DFT results

With HSE06, we obtain for CaHgO<sub>4</sub>Pb in P2/m a theoretical least direct gap of 1.69 eV and a theoretical band gap with spin-orbit coupling of 1.38 eV.

With HSE06, we obtain for tetragonal perovskite Cl<sub>3</sub>CsPb in P4/mbm a theoretical least direct gap of 2.94 eV.

Calculations on CsTlI3 in R-3 with HSE06 yield a theoretical least direct gap of 0.97 eV.

With HSE06, we obtain for alpha-O<sub>2</sub>Pt in P-3m1 a theoretical least direct gap of 3.60 eV.

With HSE06, we obtain for antifluorite Na<sub>2</sub>S in Fm-3m a theoretical least direct gap of 3.57 eV.

With HSE06, we obtain for BrIn in Cmcm a theoretical least direct gap of 1.70 eV. In the lab, it shows a smallest direct gap of 2.33 eV (2 K, polarised reflection).

With r²SCAN, we obtain for CsH<sub>3</sub>K<sub>2</sub>Pd in P4/mmm a theoretical least direct gap of 1.81 eV.

Calculations on ClCs<sub>2</sub>N<sub>3</sub> in P4/mmm with HSE06 yield a theoretical least direct gap of 5.16 eV.

With r²SCAN, we obtain for GaPSi<sub>3</sub> in R3m a theoretical least direct gap of 1.36 eV.

Calculations on RbTlMg3Te4 in P2 with HSE06 yield a theoretical least direct gap of 2.72 eV.

With HSE06, we obtain for HfO<sub>2</sub> in Pnma a theoretical least direct gap of 6.27 eV. In experiments on HfO2 (monoclinic, P21/c), the smallest direct gap is 5.61 eV (powder, 300 K, diffuse reflectance).

Calculations on Ga<sub>2</sub>GeO<sub>6</sub>Zn in R3 with HSE06 yield a theoretical least direct gap of 4.34 eV, a density of 6.43 g/cm³ and an energy above competing phases of 66 meV/atom.

Calculations on ordered Cs<sub>0.5</sub>Rb<sub>0.5</sub>Br<sub>3</sub> in R-3m with HSE06 yield a theoretical least direct gap of 3.25 eV.

Calculations on CsO<sub>4</sub>Sb<sub>2</sub>Tl in C2 with HSE06 yield a theoretical least direct gap of 3.43 eV.

Calculations on MgWO4 in Pbcn with HSE06 yield a theoretical least direct gap of 4.27 eV. As measured, MgWO4 (wolframite, P2/c) has a band gap of 4.06 eV (direct, optical absorption).

Calculations on RbNaSiO3 in P21 with HSE06 yield a theoretical least direct gap of 5.90 eV.

With HSE06, we obtain for BaS<sub>3</sub>Th in Cmcm a theoretical least direct gap of 2.98 eV, a density of 5.36 g/cm³ and an energy above competing phases of 45 meV/atom.

With HSE06, we obtain for Na3BiO4 in P2/c a theoretical least direct gap of 2.76 eV. In experiments on it, the band gap is 2.61 eV (monoclinic, powder).

With HSE06, we obtain for wurtzite AlN in P63mc a theoretical least direct gap of 5.63 eV. Measurements on it find a band gap of 6.1 eV (wurtzite, 0 K).

Calculations on IO<sub>5</sub>Pa in P2<sub>1</sub> with HSE06 yield a theoretical least direct gap of 4.31 eV and a theoretical band gap with spin-orbit coupling of 3.96 eV.

Calculations on NaS<sub>2</sub>Y in R-3m with HSE06 yield a theoretical least direct gap of 4.15 eV.

Calculations on AlAsO4 in P3121 with HSE06 yield a theoretical least direct gap of 6.40 eV.

With HSE06, we obtain for O<sub>4</sub>PbSr<sub>2</sub> in Pbam a theoretical least direct gap of 2.94 eV, a density of 6.81 g/cm³ and an energy above competing phases of -36 meV/atom. In experiments on it, the band gap is 1.75 eV (orthorhombic Pbam, powder, 300 K, UV-Vis diffuse reflectance).

With HSE06, we obtain for Ba<sub>3</sub>ClI<sub>5</sub> in Amm2 a theoretical least direct gap of 4.04 eV.